Simulation summary

Compound; Symmetry; System; Functional; Remark; Highest zone-center phonon frequency [cm⁻¹]; expt.
scandium tantalate (ScTaO₄); Cmmm, #65; -; MACE-MPA-0 (machine-learned potential); without LO-TO splitting; 774; -
PbMo₅Ge₆; P3m1, #156; -; MACE-MPA-0 (machine-learned potential); without LO-TO splitting; 199; -
Cr₄MoN₅; P6̄m2, #187; -; PET-OMat-S (machine-learned potential); without LO-TO splitting; 642; -
rutile stannic oxide; P4₂/mnm, #136; -; DFT (r2SCAN); without LO-TO splitting; 765; highest zone-centre phonon = 773 cm⁻¹ (rutile (cassiterite), Raman)
AlB2-type HfB2; P6/mmm; +3% uniaxial strain along [0001]; DFT-PBE; without LO-TO splitting; 825; -
iridium dioxide (IrO₂); -; two-dimensional crystal; DFT (r2SCAN); without LO-TO splitting; 562; -
Cs4HfPbCl12; R-3m; -; DFT-PBE; without LO-TO splitting; 315; -
HfTa₂C₂Si; P3m1, #156; -; PET-OMat-S (machine-learned potential); without LO-TO splitting; 629; -
InGaP₂; Pmn2₁, #31; -2.25% isotropic strain within the (001) plane; DFT-PBE; without LO-TO splitting; 363; unstrained InGaP2 (alloy, F-43m): highest zone-centre phonon = 372 cm⁻¹ (infrared transmission)
wurtzite indium(III) antimonide; -; -; DFT (LDA); without LO-TO splitting; 180; InSb (zincblende, F-43m): highest zone-centre phonon = 179.6 cm⁻¹ (300 K, polarized micro-Raman)
AlI3; -; sheet; PET-OMAD-S (machine-learned potential); without LO-TO splitting; 330; -
BiSbSe3; R3m; -; PET-OMAD-S+D3(BJ) (machine-learned potential); without LO-TO splitting; 199; -
barium germanate (BaGeO₃); Amm2, #38; -; DFT-PBE; without LO-TO splitting; 680; -
Al₅PAs₄; R3m, #160; -0.5% isotropic strain within the (0001) plane; DFT-PBEsol; without LO-TO splitting; 436; -
wurtzite aluminum arsenide; -; -3% isotropic strain within the (101̄0) plane; MS2; without LO-TO splitting; 391; unstrained AlAs (zinc blende, F-43m): highest zone-centre phonon = 363 cm⁻¹ (Raman)
Mo₂SSe₂Te; P3m1, #156; -1.6% isotropic strain within the (0001) plane; PBE+D3(BJ); without LO-TO splitting; 431; -
Nb₅Al₂C₃; R3̄m, #166; -; PET-OMAD-S (machine-learned potential); without LO-TO splitting; 636; -
GaBAsP; R3m, #160; uniaxial strain ∥ [11̄00]: +0.75%; r²SCAN+rVV10; without LO-TO splitting; 718; -
CaCd2P2; P-3m1; on the lattice of CaCd2As2; PET-OMAD-S (machine-learned potential); without LO-TO splitting; 227; -
LaHg₂; P6/mmm, #191; -; PET-OMat-S (machine-learned potential); without LO-TO splitting; 109; -
Cs₂IBr; Fm3̄m, #225; +0.8% isotropic strain within the (001) plane; SevenNet-0 (machine-learned potential); without LO-TO splitting; 55; -
Ag₂AuSn; Fm3̄m, #225; -; SevenNet-0 (machine-learned potential); without LO-TO splitting; 99; -
SbInS₂; P6̄m2, #187; -; DFT-PBE; without LO-TO splitting; 271; -
AgCuPdSb; F4̄3m, #216; using the AgCuPdAl cell parameters; DFT-PBEsol; without LO-TO splitting; 211; -
YScAlN₃; Imm2, #44; -; PET-OMAD-S (machine-learned potential); without LO-TO splitting; 602; -
CdZn₂SSe₂; P3m1, #156; 0.5 GPa; DFT-PBEsol; without LO-TO splitting; 313; -
RbKS3; Cmc21; +3% uniaxial strain along [001]; DFT-PBEsol; without LO-TO splitting; 458; -
trinickel silicide (Ni₃Si); Pm3̄m, #221; using the Ni₃Ge cell parameters; DFT-PBEsol; without LO-TO splitting; 296; -
silicon diselenide (SiSe₂); P3₁21, #152; under biaxial strain of +1% in the (0001) plane, other dimensions fixed; DFT-PBEsol; without LO-TO splitting; 428; unstrained SiSe2 (bulk chain structure of edge-sharing tetrahedra, Ibam): highest zone-centre phonon = 515 cm⁻¹ (Raman)
CdHgSe₂; P4̄m2, #115; -; DFT (LDA); without LO-TO splitting; 196; -
RbS₄I; F4̄3m, #216; -; RPBE; without LO-TO splitting; 241; -
Na₂AgInP₂; P4̄m2, #115; -; PET-OMAD-S (machine-learned potential); without LO-TO splitting; 284; -